crystal, symmetry, case, method, remark, maximum zone-center phonon frequency (no LO-TO splitting) [cm^-1], observed
CsPbBr2Cl, P4/mmm, +2% biaxial strain in the (110) plane, LDA, without LO-TO splitting, 118, -
2H-WSe2, -, -3.6% uniaxial strain along [0001], optB88-vdW, without LO-TO splitting, 298, unstrained WSe2 (P63/mmc): highest zone-centre phonon 310 cm⁻¹ (resonant Raman scattering)
Al2Cu, I4/mmm, at 6 GPa, EAM (force field), without LO-TO splitting, 338, -
Hg5Se2Te3, R3m, -, PBE, without LO-TO splitting, 151, -
trigonal Te, -, +1.5% shear strain between [1-100] and [0001], PET-OMAD-S+D3(BJ) (machine-learned potential), doubtful: it relaxed to a cell whose proportions differ from the given one's by over 8%; without LO-TO splitting, 108, unstrained Te (P3221): highest zone-centre phonon 141 cm⁻¹ (Raman at room temperature)
NbP, P-6m2, -, r2SCAN, without LO-TO splitting, 367, "NbP (I41md): highest zone-centre phonon 391 cm⁻¹ (single crystal, Raman at room temperature)"
InAl3N4, P3m1, -3.6% uniaxial strain along [0001], PET-OMat-S (machine-learned potential), without LO-TO splitting, 818, -
GaBP2, R3m, -, PBEsol, without LO-TO splitting, 722, -
ZrTiO4, I-4m2, -, PBE, without LO-TO splitting, 644, "ZrTiO4 (zirconium titanate, Zr/Ti disordered, Pbcn): highest zone-centre phonon 790 cm⁻¹ (powder, Raman spectroscopy)"
InSnTe2, P4/mmm, +0.5% biaxial strain in the (001) plane, MACE-MPA-0 (machine-learned potential), without LO-TO splitting, 81, -
In3AlGa2P6, P31m, -, r2SCAN+D3(BJ), without LO-TO splitting, 422, -
GaAlP2, P3m1, at 4 GPa, PET-OMAD-S (machine-learned potential), without LO-TO splitting, 462, -
RuAsP, Pmn2_1, -0.75% uniaxial strain along [001], PET-MAD-S 1.6+D3(BJ) (machine-learned potential), without LO-TO splitting, 443, -
Fe5Co3Ni2, Cmmm, -, MACE-MPA-0 (machine-learned potential), doubtful: it relaxed to a cell whose proportions differ from the given one's by over 8%; without LO-TO splitting, 261, -
MoSiC2, R3m, -, MACE-MPA-0 (machine-learned potential), without LO-TO splitting, 659, -
zincblende FeN, F-43m, "+1.5% biaxial strain in the (001) plane, other dimensions held", PET-OMat-S (machine-learned potential), without LO-TO splitting, 581, -